[r²SCAN] Ni₉Pt₂Sb [P-3m1, no. 164]: largest atomic magnetic moment = 0.70 μB, magnetization = 0.49 T, magnitude of the spin polarisation P at the Fermi energy = 64 %, energy advantage of parallel spin alignment over the best alternative arrangement = 34 meV per magnetic atom
[r²SCAN] Ta₂NbSb₅O₁₆ [P-1, no. 2]: ρ = 6.75 g/cm³, decomposition energy (negative if stable) = 6 meV atom⁻¹, energy of cohesion = 5.48 eV per atom
[HSE] Na₃CuCdMo₃O₁₂ [Ia-3, no. 206]: calculated E_g (direct) = 2.37 eV, calculated SOC-corrected band gap = 2.34 eV
[r²SCAN] La₂Sc₂Sn₂O [I4/mmm, no. 139]: bulk modulus B_0 = 75 GPa
[a fit to the RPA's screening (on r2SCAN's bands)] Na₂SeS [P-3m1, no. 164]: reciprocal screening length = 1.13 Å⁻¹
[r²SCAN] Zr₂Ni₃Pd₆Sn [P6₃/mmc, no. 194]: ρ = 10.31 g/cm³, decomposition energy (negative if stable) = 85 meV atom⁻¹, energy of cohesion = 4.97 eV per atom, N(E_F) = 0.25 per eV per atom
[r²SCAN] AcPd₅Si [P4/mmm, no. 123]: bulk modulus B_0 = 129 GPa
[G0W0@r2SCAN] silver oxalate [P2₁/c, no. 14]: calculated G₀W₀ gap = 4.40 eV
[the study of adsorption in HSE06+D4 (starting from r2SCAN's structures)] ilmenite nickel titanate(0001), slab: large: HSE06-D4 adsorption energy of OH = 1.31 eV
[r²SCAN] CoNi7Si8 [P-1], (10-1) surface, no spin: surface energy γ = 2.01 J/m2
[r2SCAN+rVV10] CsBa₂₀O₂₀ [Fmmm, no. 69]: E_f = -2.66 eV per atom
[HSE] NdZnAsO [P4/nmm, no. 129] (remark: 4f levels left out): calculated band gap E_g = 1.64 eV; vs experimental value: band gap 1.9 eV (optical)